First-principles data

r2SCAN run on C2GaGeMo4 (space group P-6m2), -3% uniaxial deformation along [0001] finished: calculated band gap = 0.0 eV
B3PW91 run on C2H12B2N2 (space group P21/c) finished: calculated band gap = 8.0 eV
r2SCAN0 run on SSe3Sn2 (space group C2/m), C2/m ordering, 39% unlike pairs finished: calculated band gap = 3.3 eV
HSE06 run on CuAgSi4Sb6 (space group Cm) finished: calculated band gap = 0.0 eV
GLLB-SC run on potassium tantalate (space group Pm-3m), biaxial ε∥ = +2%, (110) plane finished: calculated band gap = 4.3 eV; vs expt.: unstrained KTaO3 (Pm-3m): band gap = 3.5 eV (powder, diffuse reflectance)
r2SCAN run on Ag2Co2Ni (space group I4mm) (remark: doubtful: it relaxed to a cell whose proportions differ from the given one's by over 8%) finished: calculated band gap = 0.0 eV
HSE06 run on BaCo3Ni2 (space group P6/mmm), in the BaRh3Ni2 lattice finished: calculated band gap = 0.0 eV
TPSS run on CdBe2HgS4 (space group I-42m) finished: calculated band gap = 1.8 eV
r2SCAN run on BaSnBi2 (space group Cmcm), +3% biaxial strain in the (100) plane, other dimensions held finished: calculated band gap = 0.0 eV
GAM run on Nb2PtS10Sn2 (space group P-3m1) finished: calculated band gap = 0.0 eV
AM05 run on Cs4MoS4 (space group P-43m) finished: calculated band gap = 0.3 eV
r2SCAN run on Ga2O6SnZn (space group R3), +3% uniaxial deformation along [11-20] finished: calculated band gap = 2.4 eV
HSEsol run on SSnTe (space group F-43m), in the ReSTe lattice finished: calculated band gap = 0.0 eV
HISS run on Fe5MnTl4 (space group P4/mmm), in the MnFe5Al4 lattice (remark: doubtful: the cell isn't fully relaxed) finished: calculated band gap = 0.0 eV
AM05 run on Au2GaMn (space group Fm-3m) finished: calculated band gap = 0.0 eV
evGW0@PBEsol run on B3Ga2N5 (space group Cm), biaxial ε∥ = +1.5%, (010) plane finished: calculated band gap = 4.0 eV
DD-r2SCANH run on BeCaO2 (space group I-42d) finished: calculated band gap = 8.1 eV
rev-vdW-DF2 run on Ag2GeSe3TeZn (space group Cm) finished: calculated band gap = 0.0 eV
HSE12s run on C6Si3Ta2W (space group P3m1) finished: calculated band gap = 0.0 eV
HSE06 run on triiron boride (space group I-42m), biaxial ε∥ = -2.4%, (100) plane finished: calculated band gap = 0.0 eV
HSE06 run on rubidium niobate (space group R3m) finished: calculated band gap = 4.2 eV
r2SCAN run on cobalt monogermanide (space group P6/mmm) finished: calculated band gap = 0.0 eV; vs expt.: CoGe (P213): band gap = 0 eV (metallic, no gap)
PBE0-1/3 run on Ba2BiInO6 (space group Fm-3m) finished: calculated band gap = 2.1 eV
rev-vdW-DF2 run on CoTaW6 (space group P4/mmm), in the TaW6Mo lattice finished: calculated band gap = 0.0 eV
HSE06 run on Mo2Pb2Se10V (space group P-3m1), in the Sn2VMo2Se10 lattice finished: calculated band gap = 0.0 eV
HSE06 run on B4Ni (space group R-3m), biaxial ε∥ = -0.8%, (0001) plane finished: calculated band gap = 0.0 eV
MS-B86bl run on CaFeSb2 (space group P4/nmm) finished: calculated band gap = 0.0 eV
PBEsol run on RaCr2Bi2 (space group I4/mmm), at 1 GPa finished: calculated band gap = 0.0 eV
vdW-DF-cx run on Cd2SSe2Zn (space group Cmc21), uniaxial strain ∥ [100]: +2.4%, transverse dimensions constant finished: calculated band gap = 1.0 eV
r2SCAN+rVV10 run on Ag4Au5 (space group I4/mmm) finished: calculated band gap = 0.0 eV
DD-RSH-CAM run on carbon disulfide (space group Pnma), at 1 GPa finished: calculated band gap = 5.1 eV
GLLB-SC run on Cl3Ge (space group R-3), at 1 GPa finished: calculated band gap = 5.5 eV